β-CoAl was studied in HSE06, where its electronic density of states near the Fermi level (within about 0.4 eV) equals 0.254 states/eV per atom.
GdErB3C2 [Pmmm] (superlattice with a 2 + 2 repeat) was studied in HISS, where its electronic density of states near the Fermi level (within about 0.4 eV) equals 0.204 states/eV per atom, its spin polarisation near the Fermi level equals 11.13 % and its largest single-site spin moment (m_max) equals 6.978 μ_B.
TiSnSe2S2 [P2/m] (superlattice with a 2 + 2 repeat) was studied in SCAN+rVV10, where its electronic density of states near the Fermi level (within about 0.4 eV) equals 0.200 states/eV per atom.
Within r2SCAN, CdHgS2 [P4/nmm] (4 + 4 superlattice) is found to have an electronic density of states near the Fermi level (within about 0.4 eV) of 0.293 states/eV per atom.
NiAuSn4 [P4/mmm] was studied in PBEsol, where its electronic density of states near the Fermi level (within about 0.4 eV) equals 0.452 states/eV per atom.
Within HSE06, SrCaAgMg [Pm] (1 + 1 superlattice) is found to have an electronic density of states near the Fermi level (within about 0.4 eV) of 0.636 states/eV per atom.
V3Ru [Cmcm] was studied in PBEsol, where its electronic density of states near the Fermi level (within about 0.4 eV) equals 0.704 states/eV per atom.
CuF2 [P42/mnm] was studied in LDA (remark: doubtful: the run may have ended in a false, metastable or unconverged electronic or spin state), where its electronic density of states near the Fermi level (within about 0.4 eV) equals 0.874 states/eV per atom and its largest single-site spin moment (m_max) equals 0.000 μ_B. Experiment gives CuF2 (monoclinic distorted rutile, P21/c) an ordered moment of 0.75 μB (for Cu, neutron powder diffraction).